Calculated properties

Task: estimate the r²SCAN result for SrHgSi (space group Imma).
Answer: magnetization M 0.00 μ_B/atom

Task: estimate the r²SCAN+rVV10 result for alpha-Bi2O3 (space group P21/c).
Answer: magnetization M 0.00 μ_B/atom

Q: What does GGA-PBEsol give for BaCo2P2 (space group I4/mmm) (remark: the magnetic order is undecided)?
A: The magnetization M is 0.10 μ_B/atom.

Q: What does r²SCAN give for rhombohedral NaVO3 (space group No. 148)?
A: The magnetization M is 0.00 μ_B/atom.

Measurements on Rh2CoSn (I4/mmm) find a saturation moment per atom of 0.61 μB.
Task: estimate the r²SCAN result for tetragonal Rh2CoSn (space group No. 139).
Answer: magnetization M 0.69 μ_B/atom

Q: What does r²SCAN give for rhombohedral CsLa3Te4 (space group No. 166)?
A: The magnetization M is 0.00 μ_B/atom.

Task: estimate the r²SCAN result for Ti3B4N (space group R-3m).
Answer: magnetization M 0.00 μ_B/atom

Q: What does r²SCAN give for MoRuGe (space group F-43m)?
A: The magnetization M is 0.00 μ_B/atom.

Task: estimate the r²SCAN+U result for Li2CrO3 (space group C2/c).
Answer: magnetization M 0.00 μ_B/atom

Task: estimate the r²SCAN result for Pd2In3 (space group P-3m1).
Answer: magnetization M 0.00 μ_B/atom

Task: estimate the r²SCAN result for trigonal BeScON (space group No. 156).
Answer: magnetization M 0.00 μ_B/atom

Task: estimate the GGA-PBE result for hexagonal KHfS2 (space group No. 194).
Answer: magnetization M 0.09 μ_B/atom

Task: estimate the r²SCAN result for trigonal Ni2Ir7C (space group No. 164).
Answer: magnetization M 0.00 μ_B/atom

Task: estimate the r²SCAN+rVV10 result for tetragonal TlInTe2 (space group No. 140).
Answer: magnetization M 0.00 μ_B/atom

Task: estimate the r²SCAN result for cubic Na3SbO3 (space group No. 217).
Answer: magnetization M 0.00 μ_B/atom

Task: estimate the r²SCAN result for tetragonal CaHf4As5 (space group No. 87).
Answer: magnetization M 0.00 μ_B/atom

Task: estimate the r²SCAN result for Sc3Sb2S (space group P-3m1).
Answer: magnetization M 0.00 μ_B/atom

Q: What does r²SCAN give for hexagonal BaCu2Zn3 (space group No. 191)?
A: The magnetization M is 0.00 μ_B/atom.

Q: What does GGA-PBEsol give for trigonal Cs3PtC2 (space group No. 162)?
A: The magnetization M is 0.00 μ_B/atom.

Task: estimate the r²SCAN+rVV10 result for orthorhombic HBO2 (space group No. 19).
Answer: magnetization M 0.00 μ_B/atom

Task: estimate the r²SCAN result for Y2TiSiO7 (space group P21).
Answer: magnetization M 0.00 μ_B/atom

Task: estimate the r²SCAN result for hexagonal TmCo3B2 (space group No. 191) (remark: 4f moments left out).
Answer: magnetization M 0.05 μ_B/atom

Q: What does r²SCAN+rVV10 give for hexagonal Cs6HgTe4 (space group No. 186)?
A: The magnetization M is 0.00 μ_B/atom.

Task: estimate the r²SCAN+rVV10 result for monoclinic NaI3Br3 (space group No. 8).
Answer: magnetization M 0.00 μ_B/atom